DFT results

Formula	Space group	System	Functional	Volume per atom [Å^3/atom]	observed
GaAlAs2	P3m1, No. 156	+1% equibiaxial strain in (0001)	PET-MAD-S 1.6 (machine-learned potential)	23.3	-
GaBF4	I-42m	-	PBEsol	14.8	-
Be2Cd3STe4	R3m, No. 160	-	PBEsol	27.4	-
Ga5Al3Sb8	P3m1	-	PET-OMat-S (machine-learned potential)	30.1	-
RhPdCu6	P4/mmm	-	r²SCAN	12.3	-
In2AlBP4	Amm2, No. 38	-	TPSSh	20.5	-
Hg4SSeTe2	R-3m, No. 166	at p = 1.5 GPa	LDA	23.3	-
CsNa2BiBr6	R3, No. 146	-1.2% equibiaxial strain in (0001)	r²SCAN	35.0	-
1T-tin diselenide	-	+3% strain applied along the [11-20] axis	HSE06+D3(BJ)	25.1	unstrained SnSe2 (P-3m1): volume = 25.73 Å³/atom (diffraction)
Mg5Se2STe2	Cm	-	r²SCAN	28.2	-
TiTa2Al2	P4/mbm, No. 127	-	r²SCAN	16.8	-
B2 CoFe	Pm-3m	-2% biaxial strain in the (111) plane	HSE06	11.4	unstrained CoFe (Pm-3m): volume = 11.66 Å³/atom (diffraction)
LaMo5	P4/mmm	-	PBEsol	17.6	-
Rb3BAs2	C2/c, No. 15	at p = 4.5 GPa	PET-MAD-S 1.6 (machine-learned potential)	29.2	Rb3BAs2 (C2/c) at ambient pressure: volume = 34.62 Å³/atom (diffraction)
HfW2C2	C2/m, No. 12	-	HSE06	12.2	-
RuCu3	P-6m2, No. 187	-	HSE06	12.5	-
gray arsenic	R-3m, No. 166	-1% strain applied along the [11-20] axis	HSE06+D3(BJ)	20.1	unstrained As (R-3m): volume = 21.52 Å³/atom (299 K, diffraction)
LiHfIrGe	F-43m, No. 216	-	BEEF-vdW	15.3	-
InBN2	P-4m2, No. 115	-1.5% equibiaxial strain in (110)	r²SCAN	9.9	-
PtSeTe	P2_1/m, No. 11	-	rVV10	24.2	-
iridium oxide	P4_2/mnm, No. 136	-2% strain applied along the [100] axis	r²SCAN	10.6	unstrained IrO2 (P42/mnm): volume = 10.68 Å³/atom (diffraction)
germanium monoxide	Imm2, No. 44	-	LDA	18.7	-
tantalum pentoxide	Cmmm, No. 65	at p = 6 GPa	PET-OMAD-S (machine-learned potential)	13.4	Ta2O5 (Pmmm) at ambient pressure: volume = 12.73 Å³/atom (diffraction)
Rh6GaSn	Cmmm	-	MACE-MPA-0 (machine-learned potential)	14.7	-
LaPd3Si	P4mm, No. 99	-	MACE-MPA-0 (machine-learned potential)	19.0	-
In4SbPBi2	I-4	-	r²SCAN	34.1	-
BaMgCdGe2	F222, No. 22	-	LDA	23.5	-
V2TiWS8	Pmm2	-	HSE06+D3(BJ)	16.7	-
Pd3CoAg2	P4/mmm	-	r²SCAN	15.1	-
η-AuSn4	Ccce	+1.6% biaxial strain in the (001) plane	HSE03+SOC	25.8	unstrained AuSn4 (Aea2): volume = 24.84 Å³/atom (diffraction)
Ba2Ga3Sn	Pmm2	-	PET-OMat-S (machine-learned potential)	31.1	-
In5NP4	R3m, No. 160	-3% strain applied along the [0001] axis	r²SCAN	23.3	-